Calculated properties

Calculations on a (100)-oriented SrIrGe₃ surface (space group I4mm) (6.7 Å thin film) with r²SCAN+SOC yield a work function of 3.89 eV. Calculations on As substituting for Sb (site 2 of 3) in Ba2Rh3PdSb4 (space group C222) (1 in 12) with DFT (r2SCAN) yield an energy of substitution of 0.05 eV. With r²SCAN+D3(BJ)-ATM, we obtain for Hf₃RhPd₂Al₃ (space group P6̄2m) a ΔHf of -0.80 eV per atom. Calculations on a (101)-oriented Ca₄Mg surface (space group I4/m) (11.1 Å thin film) with r²SCAN+rVV10 yield an average DOS within approximately ±0.2 eV of the Fermi level of 1.123 states/eV per atom. Calculations on a (001) film of AgBS2 (about 9 Å thick (on the ordered crystal's own axes)) with DFT (r2SCAN) yield a calculated Eg (direct) of 2.090 eV. Calculations on orthorhombic copper metagermanate with hybrid DFT (HSE06) (remark: not the ground state) yield a calculated widest DOS gap near the Fermi level EF of 3.375 eV, a calculated electronic gap between occupied and empty levels of 3.375 eV and a largest atomic spin magnetic moment of 0.751 μ_B. Experimentally, it has an optical gap of 3.5 eV (roughly, at an unstated temperature, from the absorption edge). Calculations on Sc₃CoCu₂ (space group Cmmm) with DFT (r2SCAN) yield an average DOS within approximately ±0.2 eV of the Fermi level of 0.626 states/eV per atom, an electron spin polarization in an energy window around EF of 1.68 % and a largest atomic spin magnetic moment of 1.068 μ_B. Calculations on Sb substituting for Ge in SrMgIrGe2 (space group I-4m2) (1 in 10) with DFT (PBEsol) yield an energy of substitution of -0.07 eV. Calculations on Au₂Cu₃InSn₆ (space group R3̄) with DFT (PBEsol) yield a lowest zone-center optical phonon frequency (negative if imaginary) of 49.43 1/cm. With DFT (PBEsol), we obtain for CaMg₂CdTeSe₃ (space group Immm) a bulk modulus B of 58 GPa. With OFR2, we obtain for a Cd_Al center (14-fold site) in PtNi₂Al₃ (space group P4/mmm) (1/12 substitution) (remark: doubtful: it includes the strain energy of another functional's geometry) an energy of substitution of 1.57 eV. With DFT (PBEsol), we obtain for a (100)-oriented U₂Co₂In surface (space group P4/mbm) (3.7 Å thin film) an average DOS within approximately ±0.2 eV of the Fermi level of 2.170 states/eV per atom. Calculations on Ba substituting for La in orthorhombic LaGaO3 (space group Pnma) (1 in 8) with RS-DDH (remark: doubtful: the k-mesh, or the interpolation on it, may be too coarse) yield a calculated widest DOS gap near the Fermi level EF of 4.862 eV. When undoped LaGaO3 (orthorhombic perovskite, Pnma) is measured, the band gap is 4.4 eV. With LDA+U, we obtain for Co substituting for Zr in ZrGeO4 (space group I41/a) (25% Co) a net spin magnetic moment per cell of 5 μ_B and a largest atomic spin magnetic moment of 3.143 μ_B. With DFT-LDA, we obtain for a N_O center (next to 1 Si) in HfTi₂SiO₈ (space group P2) (1/16 substitution) (remark: doubtful) a calculated widest DOS gap near the Fermi level EF of 1.130 eV. Calculations on a Bi_Sn center (site 1 of 2) in Sn₃SiO₈ (space group Immm) (1/9 substitution) with hybrid DFT (HSE06) yield a calculated electronic gap between occupied and empty levels of 0.000 eV. With rSCAN, we obtain for a (112̄0)-oriented wurtzite copper(I) hydride surface (7.1 Å thin film) an IP of 4.67 eV. With DFT (r2SCAN), we obtain for a (001)-oriented Sc₃Se surface (space group Cmcm) (16.9 Å thin film) a work function of 3.16 eV. Calculations on La₂Cu₃Ga₆ (space group P31m) with DFT (r2SCAN) yield a length of lattice vector a of 7.626 Å and a c of 4.141 Å. Calculations on ZrTaS₂Te₂ (space group P3m1) with r²SCAN+D3(BJ) yield an average DOS within approximately ±0.4 eV of the Fermi level of 0.452 states/eV per atom. With DFT (PBEsol), we obtain for Zn substituting for Al in GdAlO3 perovskite (space group Pnma) (1 in 8) an energy of substitution of 6.34 eV. Calculations on W₂Ru₃Pt (space group P1) with vdW-DF2 yield a calculated bandgap energy of 0.00 eV. With DFT (PBEsol), we obtain for a Mo_Ta center (site 1 of 3) in a sheet of Ta₅S₈ (1/10 substitution) a work function of 5.79 eV. With hybrid DFT (HSE06), we obtain for the (11-20) surface of RaCa2As2 (space group P-3m1) (4.9 Å film) an IP of 3.75 eV.